Calculated properties

Calculations on cubic BiO3Pb [Pm-3m] with r²SCAN yield a density of states within about 0.4 eV of the Fermi level of 0.136 states/eV per atom.

With MACE-MPA-0 (machine-learned potential), we obtain for orthorhombic C3Ta2V [Immm] (+2.4% equibiaxial strain in (001)) a volume of 10.9 Å³/atom.

Calculations on IrSi [F-43m] with WC (remark: doubtful: it includes the strain energy of another functional's geometry) yield an energy relative to the Pnma structure of 618.2 meV/atom.

Experiment gives HgTe (F-43m) a Debye temperature of 147.5 K (calorimetric, limit T to 0 K). Calculations on NaCl-type HgTe with DFT-LDA yield a transverse speed of sound in a polycrystal of 1.548 km/s and an elastic Debye temperature of 174.1 K.

Calculations on jadeite (NaAlSi2O6) [C2/c] with PBE+D3(BJ) yield a hole mass (harmonic mean over directions) of 2.691 m_e.

With GGA-PBEsol, we obtain for rhombohedral Mo2N [R-3m] (uniaxially strained by -0.75% along [0001]) a mean transverse strain of 0.254 %.

With WC, we obtain for RbInSe [Cmcm] a volume of 31.0 Å³/atom.

When unstrained BaTiO3 (P4mm) is measured, the volume is 12.86 Å³/atom (diffraction). With rigid-ion Morse (force field), we obtain for tetragonal BaTiO3 [P4mm] (+1.6% biaxial strain in the (100) plane) (remark: doubtful) a volume of 13.0 Å³/atom.

When unstrained GeHg2Se4 (I-4) is measured, the optical gap is 1.17 eV (at an unstated temperature, by diffuse reflectance). With HSE06@PBE, we obtain for tetragonal GeHg2Se4 [I-4] (+0.5% equibiaxial strain in (100)) a theoretical band gap of 1.16 eV.

With WC, we obtain for orthorhombic Cs4FHI2 [Cmmm] an energy of formation of -1.72 eV/atom.

With GGA-PBE, we obtain for a sheet of Tl2AlGaSe2Te2 a theoretical band gap of 0.84 eV.

With r²SCAN, we obtain for trigonal AlAsIn3P3 [P3m1] (uniaxially strained by +0.75% along [0001]) a hole mass (harmonic mean over directions) of 0.215 m_e, an energy relative to the unstrained cell of 0.556 meV/atom and a uniaxial stress, positive in tension of 0.974 GPa.

Calculations on orthorhombic N2OTi2 [Cmc2_1] (uniaxially strained by +2% along [100]) with HSE03 yield a theoretical smallest direct gap of 3.062 eV.

With GLLB-SC, we obtain for hexagonal AuO2Sc [P6_3/mmc] ((0001) plane strained biaxially by +3%, remaining dimensions unchanged) a hole mass (harmonic mean over directions) of 0.948 m_e.

With PBE+D3(BJ), we obtain for WMo2S6 [Cm] (+1.5% uniaxial strain along [010]) an energy relative to the unstrained cell of 2.483 meV/atom and a uniaxial stress, positive in tension of 3.147 GPa.

Calculations on monoclinic Si11Sn [C2] with r2SCAN+rVV10 (remark: doubtful) yield a mean electron mass of 0.28 m_e.

With SCAN, we obtain for orthorhombic F2Ge [P2_12_12_1] a theoretical smallest direct gap of 4.714 eV.

Calculations on cubic CrMn2Sn [Fm-3m] with PET-OMat-S (machine-learned potential) yield a shear modulus (Hill average) of 45.40 GPa, a Young's modulus (Hill average) of 98.86 GPa, an elastic constant C11 of 81.92 GPa, an elastic constant C12 of 19.15 GPa, an elastic constant C44 of 58.14 GPa and a Poisson's ratio (Hill average) of 0.089.

With GGA-PBE, we obtain for monoclinic AlN8Sc6Y [C2/m] (uniaxially strained by -0.8% along [001]) a volume of 11.6 Å³/atom.

With r²SCAN, we obtain for Cu2CdSnTe2S2 [Fmm2] (+1% biaxial strain in the (001) plane) an energy relative to the unstrained cell of 1.007 meV/atom and a mean in-plane stress, positive in tension of 0.631 GPa.

With r²SCAN, we obtain for hexagonal Cu3Sb4V2 [P6_3/mmc] (uniaxially strained by -1.5% along [1-100]) a lattice constant a of 8.435 Å, a lattice constant c of 5.275 Å, a density of 7.888 g/cm³, a mean distance to the nearest neighbour of 2.618 Å, a shortest distance from Cu to its first shell of neighbours of 2.637 Å and a longest distance from Cu to its first shell of neighbours of 2.866 Å.

Calculations on trigonal HfPtSe6Sn [P3m1] with r²SCAN (remark: doubtful: the gap is so narrow that the bands may be crossed or inverted) yield a theoretical smallest direct gap of 1.120 eV.

With PET-OMAD-S+D3(BJ) (machine-learned potential), we obtain for hexagonal GaInS2 [P-6m2] (-1% equibiaxial strain in (0001)) an energy relative to the unstrained cell of 1.660 meV/atom and a mean in-plane stress, positive in tension of -1.196 GPa.

With r²SCAN, we obtain for trigonal CGe2Si2Sn [P3m1] (15 GPa) a lattice constant a of 3.608 Å, a lattice constant c of 18.25 Å, a density of 5.364 g/cm³, a mean distance to the nearest neighbour of 2.137 Å, a shortest distance from C to its first shell of neighbours of 1.855 Å and a longest distance from C to its first shell of neighbours of 1.857 Å.

In the lab, unstrained GeLi4O4 (Cmcm) shows a volume of 9.60 Å³/atom (diffraction). With GGA-PBEsol, we obtain for triclinic GeLi4O4 [P-1] (-2% equibiaxial strain in (001)) a volume of 9.5 Å³/atom.

Measurements on unstrained SrTiO3 (cubic perovskite, Pm-3m) find a band gap of 3.3 eV (indirect, approximate). Calculations on cubic SrTiO3 [Pm-3m] (+1.5% uniaxial strain along [111]) with HSE yield a theoretical band gap of 3.37 eV.

When NaO3Ta (orthorhombic perovskite, Pnma) is measured, the band gap is 4.0 eV. Calculations on rhombohedral NaO3Ta [R-3] with HSE06@PBE yield a theoretical band gap of 6.67 eV.

Calculations on monoclinic HfPtS2Se2 [P2/m] with rev-vdW-DF2 yield a hole mass (harmonic mean over directions) of 0.525 m_e.

With MACE-MPA-0 (machine-learned potential), we obtain for rhombohedral CaCrO6Y2 [R-3] a shear modulus (Hill average) of 36.61 GPa, a Young's modulus (Hill average) of 98.58 GPa, an elastic constant C11 of 230.3 GPa, an elastic constant C12 of 103.8 GPa, an elastic constant C13 of 37.72 GPa and an elastic constant C33 of 172.3 GPa.

Calculations on tetragonal HgS2Zn [P4/mmm] with GGA-PBEsol yield a lattice constant a of 3.737 Å, a lattice constant c of 5.255 Å, a density of 7.469 g/cm³ and a mean distance to the nearest neighbour of 2.627 Å.

Calculations on hexagonal AlGaIn2O6 [P-6m2] (-2.25% equibiaxial strain in (0001)) with PBE0@PBE yield a theoretical smallest direct gap of 4.384 eV.

When SnO2 (P42/mnm) is measured, the volume is 11.92 Å³/atom (diffraction). With SevenNet-0 (machine-learned potential), we obtain for fluorite-type SnO2 [Fm-3m] a volume of 11.4 Å³/atom.